Computed values

cubic aluminium nitride(110) (F-43m), film 13.9 angstroms in thickness by DFT (r2SCAN) → CBM depth below vacuum 2.55 eV [measured: AlN (wurtzite, P63mc): electron affinity = 1.9 eV (298 K)]
titanium orthosilicate(100) (Cmmm), film 9.4 angstroms in thickness by HSEsol → CBM depth below vacuum 6.59 eV
MgZnSe2 (magnesium zinc selenide) (P6_3mc), (10-10) surface plane, film 7.2 angstroms in thickness by AM05 → CBM depth below vacuum 3.99 eV
rhombohedral Bi2Se3 (R-3m), sheet, 2 layers by r2SCAN+rVV10 → CBM depth below vacuum 5.07 eV
tungsten(IV) selenide, ultrathin sheet by DFT (PBEsol) → CBM depth below vacuum 3.46 eV
thallium monoselenide(101) (I4/mcm), film 5.2 angstroms in thickness by DFT (LDA) (remark: doubtful: the cells may differ in a second way, such as a distortion that only some of them made, so their differences needn't come from the stated change) → CBM depth below vacuum 4.26 eV
InAl4Sb5 (indium aluminum antimonide) (R3m), (11-20) surface plane, film 4.4 angstroms in thickness by DFT (PBEsol) → CBM depth below vacuum 3.78 eV
scandium orthotantalate(010) (P-1), film 15.3 angstroms in thickness by DFT (PBEsol) → CBM depth below vacuum 1.13 eV
Pb4S2SeTe(11-20) (R3m), film 4.4 angstroms in thickness by DFT (r2SCAN) → CBM depth below vacuum 3.16 eV
wurtzite zinc monoxide(10-10) (P6_3mc), film 11.2 angstroms in thickness by PW91 → CBM depth below vacuum 4.85 eV [measured: electron affinity = 4.6 eV ((10-10) face)]
SnGeS4, sheet by LAK → CBM depth below vacuum 5.34 eV
WMo2S6 (tungsten molybdenum sulfide) (Cm), ultrathin sheet, 1 monolayer by PBE+D3(BJ) → CBM depth below vacuum 4.01 eV
Ba2HfO4 (barium hafnium oxide) (I4/mmm), (001) surface plane, film 13.5 angstroms in thickness by HSE06@PBE → CBM depth below vacuum 0.84 eV
stishovite (silicon(IV) oxide), (100) surface plane, film 4.2 angstroms in thickness by vdW-DF-cx → CBM depth below vacuum 4.24 eV [measured: SiO2 (amorphous): electron affinity = 0.9 eV (300 K, approximate)]
NiNbO4 (nickel niobium oxide) (P2/c), (010) surface plane, film 10.9 angstroms in thickness by r2SCAN+rVV10 → CBM depth below vacuum 7.90 eV
Al5P3As2, thin film exposing the (100) face, approximately 8 Å thick, {110} in cubic notation, with antimony replacing the outermost arsenic by hybrid DFT (HSE06) → CBM depth below vacuum 4.00 eV
In3N2As(100) (Imm2), film 7.5 angstroms in thickness by DFT (LDA) → CBM depth below vacuum 4.50 eV
dipotassium hexafluorotitanate(10-10) (P-3m1), film 4.9 angstroms in thickness by DFT (PBEsol) → CBM depth below vacuum 2.31 eV
Sc3SbTe6, ultrathin sheet by r2SCAN+rVV10 → CBM depth below vacuum 4.99 eV
GeSe2O6 (P21/c), (010) surface, 7.0 Å film by DFT (LDA) → CBM depth below vacuum 4.40 eV
Cd5S4Se(100) (Imm2), film 4.2 angstroms in thickness by HSE06@PBE → CBM depth below vacuum 3.64 eV
Bi3SbSe6, sheet by SCAN → CBM depth below vacuum 4.99 eV
β-Ge3N4 (P63/m), (0001) surface, 7.8 Å film by PBE+D3 → CBM depth below vacuum 5.17 eV
GaAlN2 (R3m), (11-20) surface, 9.4 Å film by LAK → CBM depth below vacuum 3.30 eV